DFT results

| crystal | space group | system | observed | functional | remark | result |
|---|---|---|---|---|---|---|
| B5N2P3 | Imm2 | - | - | r2SCAN | doubtful | hole effective mass (harmonic mean over directions) 0.289 mₑ |
| W3MoO12 | I4mm | -1% biaxial strain in the (001) plane | - | PBEsol | - | strain energy Es 4.122 meV atom⁻¹; average in-plane stress (σxx + σyy)/2 (tensile > 0) -4.444 GPa |
| Co2Ni3Cu2 | Cm | - | - | EAM (force field) | without LO-TO splitting | highest-frequency Γ mode without LO–TO splitting 306 1/cm |
| VTe2 | - | sheet, on the lattice of MoTe2 | - | revPBE | - | largest local spin magnetic moment μ_spin 0.948 Bohr magnetons |
| Mg3Ir | P63/mmc | - | - | PBE | doubtful | density of states within about 0.2 eV of the Fermi energy 0.329 states/eV per atom |
| WAg | Cmmm | - | - | PBE | without LO-TO splitting | highest-frequency Γ mode without LO–TO splitting 165 1/cm |
| C36 TiCo2 | P63/mmc | - | TiCo2 (Fd-3m): volume 12.55 Å³/atom (diffraction) | SevenNet-l3i5 (machine-learned potential) | - | volume per atom 12.3 Å3/atom |
| Mg3PAs | Cmme | - | - | PET-MAD-S 1.6 (machine-learned potential) | - | lowest q = 0 optical phonon frequency ν_opt (minus sign if imaginary) -26.53 1/cm |
| RbK2Mn2F7 | I4/mmm | biaxial ε∥ = +0.5%, (001) plane | - | PBE0 | not the ground state | largest local spin magnetic moment μ_spin 4.247 Bohr magnetons |
| Ru2Cu5Al5 | R3 | biaxial ε∥ = +2%, (0001) plane | - | PET-OMat-S (machine-learned potential) | - | volume per atom 13.9 Å3/atom |
| TiNbO4 | Cmmm | - | - | PET-OMat-S (machine-learned potential) | - | volume per atom 11.5 Å3/atom |
| Sc3C2F | P-3m1 | ordering with P3m1 symmetry, 17% of pairs unlike | - | r2SCAN | - | ρ_calc 3.669 g/cm3; average nearest-neighbor distance 2.329 Å; lattice parameter along the a axis 3.277 Å; c-axis lattice parameter 17.31 Å |
| Mn3Fe2Ni5 | P4/mmm | biaxial ε∥ = +0.75%, (001) plane | - | LDA | - | density of states within about 0.2 eV of the Fermi energy 0.993 states/eV per atom; spin polarisation of the electronic states near the Fermi level -56.94 %; largest local spin magnetic moment μ_spin 3.409 Bohr magnetons |
| ordered Si0.5Ge0.3Sn0.2 | R3m | at a pressure of 1 GPa | - | PBEsol | - | lattice parameter along the a axis 3.972 Å; c-axis lattice parameter 50.16 Å; ρ_calc 4.330 g/cm3; average nearest-neighbor distance 2.425 Å; shortest bond length from Ge to its first coordination sphere 2.386 Å; maximum distance from Ge to its first-shell neighbors 2.620 Å |
| rock-salt SnSe | Fm-3m | - | volume 27.27 Å³/atom (diffraction) | PBE | - | volume per atom 27.7 Å3/atom |
| PdNiSn2 | P21/m | - | - | PBE | - | density of states within about 0.2 eV of the Fermi energy 0.366 states/eV per atom |
| Cu8O3S | P-42m | [110] axis strained uniaxially by +2% | - | PBE | - | computed Eg 0.68 eV |
| TiCo2Al | P4/mmm | [001] axis strained uniaxially by -1.5% | - | PBEsol | - | ⟨ε⊥⟩ 0.513 % |
| NbAs2 | C2/m | starting from the C2/m structure | - | PBEsol | - | K0 140 GPa |
| MnZnS2 | Cm | - | - | PBEsol | doubtful | average electron effective mass 2.01 mₑ |
| PbCl2-type BaI2 | - | [100] axis strained uniaxially by +1.5% | - | PBE | without LO-TO splitting | highest-frequency Γ mode without LO–TO splitting 98 1/cm |
| NiAgCuIn | Pmmm | - | - | PBEsol | - | density of states within about 0.2 eV of the Fermi energy 0.424 states/eV per atom; average vF 6.316 10⁵ m/s |
| Sc3Ga2AlN6 | Cm | - | - | PBE | - | hole effective mass (harmonic mean over directions) 0.818 mₑ |
| Sr2RuNbO6 | P4/mmm | - | - | MACE-MPA-0 (machine-learned potential) | - | K0 153 GPa |
| In2SeS | Pm | Pm order with 50% unlike pairs | - | r2SCAN+rVV10 | doubtful: it includes the strain energy of another functional's geometry | enthalpy of formation -0.69 eV/atom |
| Hf3As4 | I-43d | - | - | PBE | doubtful: it includes the strain energy of another functional's geometry | enthalpy of formation -0.78 eV/atom |
| IrAuGe2 | Pmn21 | - | - | PET-OMAD-S (machine-learned potential) | without LO-TO splitting | highest-frequency Γ mode without LO–TO splitting 252 1/cm |
| Ti2NbVO8 | Cm | - | - | PBEsol | - | volume per atom 12.2 Å3/atom |
| RuCuAl4 | P21/m | [001] axis strained uniaxially by -3% | - | PBEsol | - | volume per atom 15.8 Å3/atom |
| cubic VC | - | biaxial ε∥ = +1%, (001) plane | unstrained VC (Fm-3m): volume 9.14 Å³/atom (diffraction) | rev-vdW-DF2 | - | volume per atom 9.0 Å3/atom |
| ThHg2 | P63/mmc | -3.6% biaxial strain in the (10-10) plane, other dimensions held | - | PBEsol | - | density of states within about 0.2 eV of the Fermi energy 0.648 states/eV per atom; strain energy Es 43.27 meV atom⁻¹; average in-plane stress (σxx + σyy)/2 (tensile > 0) -8.260 GPa |
| Ba2SnGeF12 | C2/m | - | - | optB86b-vdW | - | average electron effective mass 0.71 mₑ |